Simulation summary

Calculations on PRbZn (P6₃/mmc) with DFT-PBEsol yield a bulk modulus of 40 GPa.
With hybrid DFT (HSE06), we obtain for NbPt₂Rh₂VZn₂ (C222) a bulk modulus of 215 GPa.
With DFT-PBEsol, we obtain for W2Ru3Al3 (P-6m2) a bulk modulus of 232 GPa.
Calculations on CsCl-type nickel monoaluminide with DFT-PBEsol yield a bulk modulus of 174 GPa. When it is measured, the bulk modulus is 158 GPa.
With MACE-MPA-0 (machine-learned potential), we obtain for ordered Mo₁.₅W₀.₅IrCu (C222) a bulk modulus of 283 GPa.
With PET-OMAD-S (machine-learned potential), we obtain for Al₃CaCu₂ (P6/mmm) a bulk modulus of 80 GPa.
Calculations on Cd₂HgSSe₂ (P3m1) with DFT-PBEsol yield a bulk modulus of 54 GPa.
Calculations on C₆Nb₅Ta (P6̄) with PET-OMAD-S (machine-learned potential) yield a bulk modulus of 263 GPa.
With DFT-PBEsol, we obtain for CIn₂O (P4̄m2) a bulk modulus of 110 GPa.
Calculations on ordered YNiGe₀.₅Si₀.₅ (P6̄m2) with DFT-PBEsol yield a bulk modulus of 107 GPa.
Calculations on Zr2CoRh (P4/mmm) with hybrid DFT (HSE06) yield a bulk modulus of 150 GPa.
With DFT-PBEsol, we obtain for BeCu₂GeS₄ (I4̄2m) a bulk modulus of 90 GPa.
With DFT-PBEsol, we obtain for ordered LaRuGe₀.₅Si₀.₅ (P4mm) a bulk modulus of 80 GPa.
With HSE06+D3(BJ), we obtain for ZrTiSe2Te2 (P3m1) a bulk modulus of 39 GPa.
Calculations on Mo₂NbTa₄ (Cmmm) with DFT-PBEsol yield a bulk modulus of 216 GPa.
With PET-OMat-S (machine-learned potential), we obtain for BeO₆Zn₅ (P31m) a bulk modulus of 137 GPa.
Calculations on I₇InPbSn (Cm) with PET-OMAD-S (machine-learned potential) yield a bulk modulus of 14 GPa.
With hybrid DFT (HSE06), we obtain for Ca2Rh3Sb (R-3m) a bulk modulus of 117 GPa.
With PET-MAD-S 1.6 (machine-learned potential), we obtain for Pd₂TaTi (P4mm) a bulk modulus of 159 GPa.
Calculations on B₂BaO₇Sb₂ (R32) with DFT-PBEsol yield a bulk modulus of 82 GPa.
With MACE-MPA-0 (machine-learned potential), we obtain for ordered K₀.₅Na₀.₅SbO₂ (C2) a bulk modulus of 17 GPa.
With DFT-PBEsol, we obtain for CaLu₂O₄ (Fd3̄m) a bulk modulus of 128 GPa.
Calculations on Cr₂Tl (I4/mmm) with DFT-PBEsol yield a bulk modulus of 168 GPa.
Calculations on C₂MgSSc₄ (P6̄m2) with DFT-PBEsol yield a bulk modulus of 82 GPa.
Calculations on ordered Ge₀.₂Si₀.₈C (I4̄) with DFT-PBEsol yield a bulk modulus of 214 GPa.
With PET-OMat-S (machine-learned potential), we obtain for Na2PbI4 (Cmmm) a bulk modulus of 9 GPa.
With PET-MAD-S 1.6 (machine-learned potential), we obtain for As₃Au₂Ba₃Pt (R32) a bulk modulus of 56 GPa.
With MACE-MPA-0 (machine-learned potential), we obtain for As₂C₂HfW₃ (P3m1) a bulk modulus of 227 GPa.
Calculations on Al₂N₄ScY (P2/m) with DFT (r2SCAN) yield a bulk modulus of 218 GPa.
Calculations on ScY2AlN4 (R-3m) with DFT-PBEsol yield a bulk modulus of 193 GPa.
Calculations on ordered Ac₂Se₁.₅S₀.₅Te (Cm) with DFT-PBEsol yield a bulk modulus of 49 GPa.
With PET-OMAD-S (machine-learned potential), we obtain for ordered Ba₁.₅Sr₀.₅N₂Cl (P1) a bulk modulus of 40 GPa.